[rev-vdW-DF2] SnPtS2Se2, ultrathin sheet: ionization energy = 5.64 eV
[GGA-PBEsol] polar orthorhombic hafnium(IV) oxide (space group Pca2_1, No. 29), (0 1 0) slab, 15.1 Å thin film: ionization energy = 7.09 eV
[PBE+D3(BJ)] SrCaSbI (space group P4/mmm, No. 123), (1 1 0) slab, 6.6 Å thin film: ionization energy = 3.88 eV
[HSE] GST-124 (GeSb2Te4) (space group R3m, No. 160), ultrathin sheet, 1-layer slab (remark: doubtful): ionization energy = 5.35 eV
[DFT-LDA] B4N3P (space group R-3m), sheet, 2 layers: ionization energy = 6.19 eV
[HSE] WMoTeS3, ultrathin sheet (remark: doubtful): ionization energy = 6.06 eV
[PW91] alpha-quartz silicon(IV) oxide, (0001) slab, 9.2 Å thin film: ionization energy = 8.18 eV [experiment: SiO2 (amorphous): ionisation energy = 9.4 eV]
[r²SCAN+rVV10] SnO (space group Pmn21), sheet, 1 layer: ionization energy = 5.72 eV [experiment: SnO (P4/nmm): ionisation energy = 4.65 eV (film, p-type, measured in air, photoelectron spectroscopy in air)]
[DFT-LDA] WMoTe4 (space group Cm, No. 8), ultrathin sheet, 1-layer slab: ionization energy = 5.10 eV
[PBE+D3(BJ)] Zn2PBr (space group R3m, No. 160), ultrathin sheet, 2-layer (remark: doubtful): ionization energy = 4.06 eV
[r²SCAN+rVV10] 1T-stannic selenide (space group P-3m1, No. 164), ultrathin sheet, 2-layer: ionization energy = 6.27 eV
[rSCAN] lautite (CuAsS) (space group Pnma), (010) surface, 5.6 Å film: ionization energy = 5.13 eV
[DFT-LDA] 1T-PtSSe, ultrathin sheet, 1-layer slab (remark: doubtful): ionization energy = 6.53 eV
[DFT-LDA] In3GaTe2Se2 (space group Cm), sheet, 2 layers (remark: doubtful): ionization energy = 5.29 eV
[HSE06@PBE] alpha-GeSe (space group Pnma), sheet, 1 layer: ionization energy = 4.75 eV [experiment: GeSe (orthorhombic (GeS-type, Pnma)): ionisation energy = 5.47 eV (photoemission)]
[PBE0@PBE] MgZnSe2 (space group P63mc), (10-10) surface, 3.6 Å film: ionization energy = 7.07 eV
[LAK] Al5As2Sb3 (space group I-4m2, No. 119), (1 0 0) slab, 4.2 Å thin film: ionization energy = 5.24 eV
[DFT-LDA] TiGeSi (space group Imm2, No. 44), (0 1 0) slab, 3.5 Å thin film: ionization energy = 5.01 eV
[r²SCAN+rVV10] Hf4Se3S5 (space group Cm, No. 8), ultrathin sheet, 2-layer: ionization energy = 6.23 eV
[r²SCAN] NaTaN2 (space group R-3m, No. 166), (11-20) slab, 4.7 Å thin film: ionization energy = 3.72 eV
[PBE+D3(BJ)] Bi3SbSe2Te4 (space group Cm), sheet, 1 layer (remark: doubtful): ionization energy = 5.65 eV
[GGA-PBEsol] InGaPSb (space group R3m, No. 160), (11-20) slab, 8.4 Å thin film: ionization energy = 4.83 eV
[GGA-PBEsol] Ga3As2Sb (space group P3m1, No. 156), (11-20) slab, 6.2 Å thin film: ionization energy = 4.90 eV
[HSE06@PBE] Cs4CdAsP (space group R3m), (11-20) surface, 12.4 Å film: ionization energy = 2.60 eV